Calculated properties

We ran GW (G0W0 from PBE) on rock-salt CsF (Fm-3m) and found that its theoretical direct gap Eg,dir is 8.568 eV. We ran RPBE on trigonal ordered Sn0.25Si0.75 (P3m1) (-0.8% equibiaxial strain in (0001)) and found that its volume per atom is 24.2 Å3/atom. When HP3-SiS2 (-1.5% equibiaxial strain in (001)) is calculated with PBEsol on HSE06 bands with spin–orbit coupling, the direction-averaged μe at 300 K is 138.2 cm² V⁻¹ s⁻¹, the average electron mobility in the strained plane at 300 K is 129.2 cm² V⁻¹ s⁻¹, the cross-plane electron mobility (normal to the strained plane, 300 K) is 156.3 cm² V⁻¹ s⁻¹, the Tr(μh)/3 at T = 300 K is 23.27 cm² V⁻¹ s⁻¹, the average hole mobility in the strained plane at 300 K is 24.16 cm² V⁻¹ s⁻¹ and the hole mobility μ⊥ at 300 K (perpendicular to the strain plane) is 21.50 cm² V⁻¹ s⁻¹. When rhombohedral KO3Br (R3m) (at p = 4.5 GPa) is calculated with PBEsol (remark: without LO-TO splitting), the highest-frequency Γ mode without LO–TO splitting is 763 cm^-1. We ran LDA+U on wurtzite ZnO (P63mc) (-2% strain applied along the [0001] axis) and found that its volume per atom is 11.4 Å3/atom. In experiments on unstrained ZnO (P63mc), the volume is 11.90 Å³/atom (293 K, diffraction). When cubic SnBaO3 (Pm-3m) is calculated with r2SCAN+D3(BJ) (remark: doubtful), the directional harmonic mean hole mass ⟨1/mh*⟩⁻¹ is 1.016 mₑ. We ran PBE on γ-MoC (at p = 2.5 GPa) and found that its volume per atom is 10.3 Å3/atom. We ran PBEsol on iron pyrite (FeS2) and found that its polycrystalline Poisson's ratio ν (Hill average) is 0.175, its longitudinal wave velocity of the polycrystalline aggregate is 8.551 km/s, its transverse acoustic velocity vT in polycrystalline form is 5.369 km/s and its θD from the mean sound velocity is 756.2 K. When FeS2 (Pa-3) is measured, the Poisson's ratio is 0.137 (pyrite), the longitudinal speed of sound is 7.9 km/s (pyrite), the transverse speed of sound is 5.05 km/s (pyrite) and the Debye temperature is 645 K (calorimetric, from T^3 region of heat capacity). We ran PBEsol on Ge3Si (P3m1) (-4.5% biaxial strain in the (0001) plane) and found that its θD from the mean sound velocity is 383.5 K. When trigonal scandium indium aluminum nitride (ScInAlN3) (P3m1) (+1% strain applied along the [0001] axis) is calculated with PBEsol on HSE06 bands with spin–orbit coupling, the direction-averaged μe at 300 K is 180.9 cm² V⁻¹ s⁻¹, the electron mobility along the stress direction at 300 K is 172.9 cm² V⁻¹ s⁻¹, the mean electron mobility transverse to the applied stress at 300 K is 184.9 cm² V⁻¹ s⁻¹, the Tr(μh)/3 at T = 300 K is 61.37 cm² V⁻¹ s⁻¹, the hole mobility along the stress direction at 300 K is 88.25 cm² V⁻¹ s⁻¹ and the μp (⊥ stress, avg., 300 K) is 47.92 cm² V⁻¹ s⁻¹. When CsCl-type ReTi is calculated with PBEsol, the volume per atom is 14.6 Å3/atom. Measurements on it find a volume of 14.95 Å³/atom (diffraction). When wurtzite ZnS (at p = 7.5 GPa) is calculated with PET-OMAD-S (machine-learned potential), the volume per atom is 17.7 Å3/atom. As measured, ZnS (P63mc) at ambient pressure has a volume of 19.81 Å³/atom (diffraction). We ran PET-OMAD-S (machine-learned potential) on rhombohedral sodium lanthanum sulfide (NaLaS2) (R-3m) and found that its second-order elastic constant C44 is 18.32 GPa, its polycrystalline Poisson's ratio ν (Hill average) is 0.358, its longitudinal wave velocity of the polycrystalline aggregate is 4.915 km/s, its transverse acoustic velocity vT in polycrystalline form is 2.313 km/s and its θD from the mean sound velocity is 265.1 K. When MoCu (P4/mmm) is calculated with r2SCAN, the formation energy from the elements is 0.25 eV atom⁻¹. When CsCl-type AlRh is calculated with PBEsol, the density of states within about 0.2 eV of the Fermi energy is 0.294 states/eV per atom, the average Fermi velocity is 5.415 10⁵ m/s, the G_VRH is 100.3 GPa, the Young's modulus (Voigt–Reuss–Hill average) is 260.2 GPa, the second-order elastic constant C11 is 315.3 GPa and the second-order elastic constant C12 is 162.2 GPa. We ran PBE on CsCl-type RuSi (+1.5% strain applied along the [110] axis) and found that its theoretical band gap is 0.00 eV. Measurements on unstrained RuSi (P213) find a band gap of 0.26 eV (electrical transport).